Computed values

* TaS4 (P4/mcc): PET-OMat-S (machine-learned potential) G_VRH 51.76 GPa, E_Hill 120.5 GPa, C11 146.2 GPa, C12 23.60 GPa, C13 11.11 GPa, C33 154.1 GPa
* Mg2Co (P6_222): EAM (force field) (remark: doubtful: it relaxed to a cell whose proportions differ from the given one's by over 8%) G_VRH 19.55 GPa, E_Hill 53.40 GPa, C11 96.07 GPa, C12 50.73 GPa, C13 52.16 GPa, C33 95.16 GPa
* VWO5 (Pmma): PET-OMat-S (machine-learned potential) G_VRH 105.6 GPa, E_Hill 272.3 GPa, νH 0.290, polycrystalline P-wave velocity 7.482 km s⁻¹, S-wave velocity of the polycrystalline material 4.071 km s⁻¹, Debye temperature from elastic constants 595.2 K
* zinc-blende CdTe (F-43m), on the lattice of HgTe: WC G_VRH 14.62 GPa, E_Hill 38.87 GPa, C11 49.97 GPa, C12 32.01 GPa, C44 20.27 GPa [experiment: unstrained CdTe (F-43m): shear modulus = 14.2 GPa, Young's modulus = 36.5 GPa, C11 = 53.8 GPa (single crystal, 300 K); unstrained CdTe (cubic, F-43m): C12 = 36.5 GPa (single crystal, 300 K, ultrasonic or resonance frequency); unstrained CdTe (zincblende, F-43m): C44 = 19.94 GPa (298 K)]
* ZnHgS2 (P3m1): PET-OMat-S (machine-learned potential) G_VRH 23.48 GPa, E_Hill 62.05 GPa, C11 84.35 GPa, C12 42.33 GPa, C13 39.31 GPa, C33 112.9 GPa
* InAg7O4 (C2/m): DFT (PBE) G_VRH 3.49 GPa, E_Hill 10.24 GPa, νH 0.469, polycrystalline P-wave velocity 2.977 km s⁻¹, S-wave velocity of the polycrystalline material 0.721 km s⁻¹, Debye temperature from elastic constants 91.44 K
* Cr6CdGe (Pm-3): MACE-MPA-0 (machine-learned potential) G_VRH 67.56 GPa, E_Hill 180.4 GPa, C11 281.4 GPa, C12 133.4 GPa, C44 63.57 GPa, νH 0.336
* ZnHgSeTe (P3m1): MACE-MPA-0 (machine-learned potential) G_VRH 14.79 GPa, E_Hill 39.64 GPa, C11 60.71 GPa, C12 34.80 GPa, C13 26.80 GPa, C33 74.46 GPa
* SrZn3O4 (R-3m): rigid-ion Morse (force field) G_VRH 73.44 GPa, E_Hill 188.1 GPa, C11 222.2 GPa, C12 105.1 GPa, C13 86.53 GPa, C33 289.2 GPa
* InGa2AsSb2 (I-4m2): PET-MAD-S 1.6 (machine-learned potential) G_VRH 27.71 GPa, E_Hill 70.15 GPa, C11 91.54 GPa, C12 20.45 GPa, C13 37.23 GPa, C33 76.26 GPa
* CaLaLi4Ge4 (C2/m): PET-OMAD-S (machine-learned potential) G_VRH 24.08 GPa, E_Hill 60.42 GPa
* MgCu7S6Se2 (P3m1): PET-MAD-S 1.6 (machine-learned potential) G_VRH 18.84 GPa, E_Hill 52.53 GPa, C11 111.5 GPa, C12 71.51 GPa, C13 64.05 GPa, C33 121.8 GPa
* CuZn4O5 (I-4m2): SevenNet-0 (machine-learned potential) G_VRH 29.82 GPa, E_Hill 83.15 GPa, C11 189.2 GPa, C12 84.08 GPa, C13 122.0 GPa, C33 143.8 GPa
* RuWO5 (Pmma): PET-OMat-S (machine-learned potential) G_VRH 109.3 GPa, E_Hill 283.3 GPa, νH 0.296, polycrystalline P-wave velocity 7.182 km s⁻¹, S-wave velocity of the polycrystalline material 3.863 km s⁻¹, Debye temperature from elastic constants 563.7 K
* AlNO4 (I-4): DFT (PBEsol) G_VRH 27.13 GPa, E_Hill 69.14 GPa, C11 100.4 GPa, C12 10.81 GPa, C13 42.96 GPa
* BaLaZr2O6 (Fm-3m): DFT (LDA) G_VRH 58.28 GPa, E_Hill 158.0 GPa, C11 357.7 GPa, C12 93.91 GPa, C44 31.30 GPa, νH 0.355